DFT results

r²SCAN gives ZrVB4 (space group P6/mmm) a mass density of 5.709 g/cm3, an average nearest-neighbor distance of 1.992 Å, a lattice parameter a of 3.076 Å, a lattice constant c of 6.583 Å and an average distance from the Zr site to its 12 nearest neighbors of 2.527 Å.

r2SCAN+D3(BJ) gives Se2S (space group C2) (+2.4% biaxial strain in the (010) plane) an elastic strain energy of 5.450 meV per atom and a half-trace of the in-plane stress tensor (compression negative) of 1.401 GPa.

rSCAN predicts that MgZrRuRh intermetallic (space group No. 216) has an E_form of -0.61 eV per atom.

PET-OMAD-S (machine-learned potential) predicts that AlVPd2 intermetallic (space group No. 123) has a Hill-averaged shear modulus GH of 79.83 GPa, a Hill Young's modulus EH of 209.3 GPa, an elastic modulus C11 of 273.1 GPa, an elastic modulus C12 of 119.5 GPa, an elastic modulus C13 of 158.2 GPa and an elastic modulus C33 of 244.5 GPa.

r²SCAN gives Ge4SnSSe4 (space group R3m) (remark: doubtful: it relaxed to a cell whose proportions differ from the given one's by over 8%) a cell volume per atom of 24.2 A^3/atom.

r²SCAN gives cesium lithium iodide (Cs2Li3I5) (space group No. 12) an E_form of -1.67 eV per atom.

LDA (VWN) gives SrMgPCl (space group No. 156) a calculated lowest direct bandgap of 2.054 eV.

As measured, ZrPd3 (P63/mmc) has a formation enthalpy of -337.6 kJ/mol, or -0.8747 eV/atom (powder, direct synthesis calorimetry). WC gives ZrPd3 intermetallic (space group No. 221) an E_form of -0.84 eV per atom.

Measurements on Bi2Pd (I4/mmm) find a volume of 24.46 Å³/atom (diffraction). MACE-MPA-0 (machine-learned potential) predicts that tetragonal Bi2Pd has a cell volume per atom of 25.5 A^3/atom.

WC predicts that aluminum niobium oxide (AlNbO4) (space group No. 30) (remark: doubtful: it includes the strain energy of another functional's geometry) has an E_form of -2.88 eV per atom.

Experiment gives unstrained CdSe (sphalerite, F-43m) a band gap of 1.7 eV (300 K, direct). r²SCAN gives zinc-blende CdSe (space group F-43m) (-3% biaxial strain in the (110) plane, other dimensions held) a calculated lowest direct bandgap of 1.110 eV.

LDA predicts that CaNiN (space group P42/mmc) has a calculated bandgap energy of 0.00 eV.

MACE-MPA-0 (machine-learned potential) gives calcium niobium oxide (Ca4Nb2O9) (space group No. 176) an E_form of -3.07 eV per atom.

SCAN0 gives YSeO3F (space group P21/m) (+0.75% uniaxial strain along [100]) a calculated bandgap energy of 6.40 eV.

PBEsol gives ZrNbSb (space group I4/mmm) (-1% biaxial strain in the (100) plane) a cell volume per atom of 20.5 A^3/atom.

PBEsol gives Pd2PtAl3 intermetallic (space group No. 123) an elastic modulus C33 of 219.3 GPa, an elastic modulus C44 of 89.77 GPa, an intraband plasma frequency ωp (isotropic average) of 7.267 eV, an unscreened plasma energy in the basal plane of 7.531 eV, a free-carrier plasma energy in the c direction of 6.707 eV and a ρ0λ averaged over transport directions of 9.199 10⁻¹⁶ Ω m².

LDA+SOC predicts that alpha-Sn (space group No. 227) (under uniaxial strain of +0.8% in the [001] direction) has an average DOS within approximately ±0.2 eV of the Fermi level of 0.091 states/eV per atom.

PBEsol predicts that SrBe2P2 (space group I4/mmm) has a compression modulus of 75 GPa.

MVS predicts that copper cadmium gallium sulfide (CuCd2GaS4) (space group No. 82) has a hole eff. mass (directional harmonic avg.) of 0.612 m_0.

PET-MAD-S 1.6 (machine-learned potential) predicts that cesium rubidium lithium sulfide (CsRbLi2S2) (space group No. 99) has a cell volume per atom of 24.9 A^3/atom.

LDA gives indium gallium telluride (InGaTe3) (space group No. 36) (under uniaxial strain of +4.5% in the [100] direction) a cell volume per atom of 31.1 A^3/atom.

B1WC predicts that OsHBr6 (space group No. 12) (under 2 GPa pressure) has a calculated bandgap energy of 1.17 eV.

Experimentally, WS2 (R3m) has a volume of 17.74 Å³/atom (diffraction). optB88-vdW gives 3R-WS2 (space group R3m) a cell volume per atom of 18.5 A^3/atom.

vdW-DF2 predicts that Mg3Pd2Cu intermetallic (space group No. 123) (remark: without LO-TO splitting) has a highest-frequency Γ mode without LO–TO splitting of 253 cm-1.